Computed values

CuHg2AlSe4 [I-4] by HSE06+D3 -> computed smallest valence-to-conduction band separation at the same k-point 0.99 eV, computed E$_{gap}$ with SO coupling 0.90 eV, ρ$_{calc}$ 6.92 g/cm³, E$_{compound}$ − E$_{competing}$ phases 2 meV per atom
YCoB5O10 [P21/c] by r2SCAN+U -> ρ$_{calc}$ 3.96 g/cm³, E$_{compound}$ − E$_{competing}$ phases -12 meV per atom
Al$_{5}$Sr [P6/mmm] by r2SCAN+rVV10 -> net magnetic moment μ 0.00 μB per atom
Ga$_{4}$Ni$_{4}$Ca$_{3}$ [I-43m] by r²SCAN -> Wulff shape elongation 1, flatness of the equilibrium crystal shape 1, Wulff-averaged surface energy 1.27 J m⁻², formation energy of a 5-nanometer particle -0.335 eV/atom, equilibrium morphology sphericity 0.98, relative area of the {100} form in the equilibrium morphology 0.0 %
PaCuF$_{6}$ [R-3], (11-26) facet by r2SCAN+rVV10 (remark: perhaps lowered by a distortion) -> surface energy per unit area 0.30 J m⁻²
Ir$_{2}$NiLa$_{3}$ [Pnma] by GGA-PBEsol -> average volume per atom 22.9 Å³/atom
LaTa$_{2}$SbP$_{4}$O$_{24}$S$_{2}$ [P1] by HSE -> computed VBM–CBM gap 4.45 eV
WO$_{2}$F$_{2}$ (tungsten difluoride dioxide) [Pmc2$_{1}$], (100) facet by r2SCAN+rVV10 -> EA (semi-local DFT) 6.14 eV, ionisation potential from a semi-local functional 9.13 eV
PbBaSi$_{2}$O$_{6}$ [Cmcm], atoms: as cut by G0W0 from r2SCAN -> computed QP gap at the G0W0 level 6.35 eV
ZnCu$_{18}$Sr$_{17}$P$_{18}$ [C2], (20-1) facet by r²SCAN -> surface energy per unit area 0.92 J m⁻²
InLiGe$_{2}$O$_{6}$ [C2/c] by r²SCAN -> shear modulus 45 GPa, Young's modulus 117 GPa
parkerite-type Bi$_{2}$Rh$_{3}$S$_{2}$ by r2SCAN+rVV10 -> net magnetic moment μ 0.00 μB per atom
TaLi$_{7}$O$_{6}$ [R3] by HSE -> average volume per atom 9.1 Å³/atom
IrSn$_{3}$Hf$_{12}$O$_{32}$ [C2] by HSE -> computed VBM–CBM gap 1.99 eV
CdCu$_{2}$SiTeSe$_{3}$ [Cm] by HSE -> computed VBM–CBM gap 1.40 eV
ZnCa$_{4}$O$_{5}$ [R-3m] by an estimate of Ce³⁺'s light (PBEsol ΔSCF and a learned potential's force constants) -> Ce(III) luminescence Stokes shift (est.) 0.26 eV, estimated bandwidth of each component of the Ce³⁺ emission doublet at 300 K 220 meV
PtLi$_{2}$ [P6/mmm], point defect $\mathrm{V_{Pt}}^{×}$ by r²SCAN -> vacancy-induced change in total magnetic moment 0.00 μ_B
TaBaS$_{3}$ [P6$_{3}$/mmc], (10-10) facet by r2SCAN+rVV10 -> electron work function 2.96 eV
HfEr$_{2}$S$_{5}$ [Pnma] by derived from a search for surface states (r2SCAN) (remark: 4f levels left out) -> semilocal E$_{g}$(surface)/E$_{g}$(bulk) 100 %
Bi$_{3}$Te$_{4}$ [R-3m] by r2SCAN+D4 -> ρ$_{calc}$ 7.75 g/cm³, E$_{compound}$ − E$_{competing}$ phases 70 meV per atom, density of states at the Fermi energy 0.47 per eV per atom
Y12Bi3VO28 [C2/m], no spin by r2SCANh -> ρ$_{calc}$ 6.19 g/cm³
AlTi$_{2}$Ge$_{3}$ [Amm2] by r2SCAN+rVV10 -> ρ$_{calc}$ 6.01 g/cm³, E$_{compound}$ − E$_{competing}$ phases -11 meV per atom, cohesive energy (E$_{coh}$) 4.80 eV/atom, density of states at the Fermi energy 0.30 per eV per atom
Y32N31 [Pm-3m], no spin by r²SCAN -> average volume per atom 14.9 Å³/atom
MgY$_{4}$N$_{3}$ [P6$_{3}$/mmc] by r²SCAN (remark: the magnetic order is undecided) -> net magnetic moment μ 0.08 μB per atom